{"formula": "MnSnS₄", "case": "Vac_Sn× in a sheet, 36-atom cell", "xc": "DFT-LDA", "work function Φ [eV]": 6.05}
{"formula": "SnSr2O4", "sg": "P42/ncm, no. 138", "case": "Re dopant on a Sn site, 1 out of 4", "xc": "r²SCAN+rVV10", "total spin magnetic moment of the cell [μ_B]": 3, "max. atomic spin moment m_s [μ_B]": 1.663}
{"formula": "AlCl₃", "sg": "R-3, rhombohedral", "case": "isolated sheet, 1 layer", "xc": "HSE06+D3", "calculated smallest direct gap [eV]": 7.147}
{"formula": "(110)-oriented ordered Hf₀.₈Ti₀.₂N surface", "sg": "I4/m, tetragonal", "case": "19.9 Å film", "xc": "r2SCAN meta-GGA", "mean NN distance [Å]": 2.181, "height difference between the highest and lowest nuclei in the film [Å]": 18.96, "minimum atomic pair distance r_min [Å]": 2.079}
{"formula": "Fe2Pd6Cu", "sg": "Fmmm", "xc": "r2SCAN meta-GGA", "calculated bandgap [eV]": 0.00}
{"formula": "Ba₂Ca₇", "sg": "P-31m, trigonal", "case": "Hf_Ca (next to 6 Ba and 6 Ca), 4.76% Hf", "xc": "DFT (PBEsol)", "density of electronic states g(E) within roughly 0.4 eV on either side of the Fermi level [states/eV per atom]": 1.396}
{"formula": "Cu₂ZnGeS₂TeSe", "sg": "P1, triclinic", "xc": "HSE06 hybrid DFT", "average volume per atom [Å^3/atom]": 21.6}
{"formula": "IrPTe", "sg": "Pbca, orthorhombic", "case": "Sn_P, 1 in 8", "xc": "r2SCAN meta-GGA", "calculated largest eigenvalue gap in the neighborhood of the Fermi level [eV]": 0.800, "calculated energy separation between the highest filled and lowest empty states [eV]": 0.000}
{"formula": "Ti₂TaCu₆", "sg": "P6/mmm, hexagonal", "xc": "EAM (force field)", "average volume per atom [Å^3/atom]": 13.9}
{"formula": "ordered Sn₀.₅Si₀.₅", "sg": "P2₁, monoclinic", "xc": "mBEEF", "density of electronic states g(E) within roughly 0.4 eV on either side of the Fermi level [states/eV per atom]": 0.256}
{"formula": "hexagonal perovskite RbCoCl3", "sg": "P63/mmc", "case": "(11-20) surface, 13.8 Å film", "xc": "HISS", "remark": "doubtful: the cell's symmetry or starting geometry may have kept it from a lower structure", "calculated bandgap [eV]": 4.94}
{"formula": "orthorhombic PdSe₂", "sg": "Pbca, orthorhombic", "case": "Zr_Pd, 1 in 8", "xc": "HSE06 hybrid DFT", "remark": "doubtful: it relaxed to a cell whose proportions differ from the given one's by over 8%", "calculated energy separation between the highest filled and lowest empty states [eV]": 0.000}
{"formula": "Cu3VSTe3", "sg": "R3m", "xc": "SCAN", "average volume per atom [Å^3/atom]": 23.5}
{"formula": "(11-20)-oriented ordered Hf₁.₅Zr₀.₅CN surface", "sg": "R3m, rhombohedral", "case": "8.1 Å film", "xc": "vdW-DF-cx", "remark": "doubtful: it includes the strain energy of another functional's geometry", "surface energy per unit area [J m⁻²]": 3.63}
{"formula": "rhombohedral Ba2BiTaO6", "case": "aluminum replacing bismuth, 1 out of 4", "observed": "Ba2BiTaO6 (R-3): band gap 3.2 eV (film, 40 nm, optical absorption)", "xc": "r²SCAN50", "remark": "doubtful: the cell isn't fully relaxed", "calculated largest eigenvalue gap in the neighborhood of the Fermi level [eV]": 6.755, "calculated energy separation between the highest filled and lowest empty states [eV]": 6.755}
{"formula": "HfTaS₂Te₂", "sg": "P3m1, trigonal", "xc": "r²SCAN+D3(BJ)", "density of electronic states g(E) within roughly 0.4 eV on either side of the Fermi level [states/eV per atom]": 0.427}
{"formula": "In₂Te", "sg": "C2/m, monoclinic", "xc": "DFT (PBEsol)", "density of electronic states g(E) within roughly 0.2 eV on either side of the Fermi level [states/eV per atom]": 0.241}
{"formula": "Sc3Ir2Sn", "sg": "P4/mmm", "xc": "PET-OMat-S (machine-learned potential)", "lowest zone-centre optic mode frequency (negative when imaginary) [1/cm]": 56.33}
{"formula": "Ca₄Zn₃In", "sg": "I4/mmm, tetragonal", "case": "Vac_Zn× (site 2 of 2), 32-atom cell, from the pure elements", "xc": "HSE06 hybrid DFT", "remark": "doubtful: it includes the strain energy of another functional's geometry", "ΔE_f [eV]": 0.83}
{"formula": "(001)-oriented CdZrF₆ surface", "sg": "Fm-3m, cubic", "case": "12.7 Å film", "xc": "WC", "calculated smallest direct gap [eV]": 5.372}
{"formula": "Sc₂TiRh₅B₂", "sg": "P4/mbm, tetragonal", "case": "Ta_Sc, 1 in 8", "xc": "r2SCAN meta-GGA", "unit-cell edge length a [Å]": 9.236, "c lattice constant [Å]": 3.134, "mean dopant-site bond length (CN = 17) [Å]": 2.918, "relative change in volume per atom [%]": -0.161}
{"formula": "SnPtS2Se2", "case": "neutral S-on-Se antisite (next to 1 Pt and 2 Sn) in a sheet, 36-atom cell", "xc": "HSE06 hybrid DFT", "thickness excluding van der Waals radii [Å]": 2.902, "average outward relaxation of the first-neighbor shell around the defect [Å]": -0.006, "maximum atomic displacement in the host lattice [Å]": 0.037}
{"formula": "Cr₃Se₈", "sg": "R-3, rhombohedral", "case": "Vac_Cr×, 33-atom cell", "xc": "HSE06 hybrid DFT", "total spin magnetic moment of the cell [μ_B]": 24, "max. atomic spin moment m_s [μ_B]": 3.138}
{"formula": "(100)-oriented CaPtGe surface", "sg": "Imm2, orthorhombic", "case": "10.8 Å film", "xc": "r²SCAN+rVV10", "work function Φ [eV]": 3.68}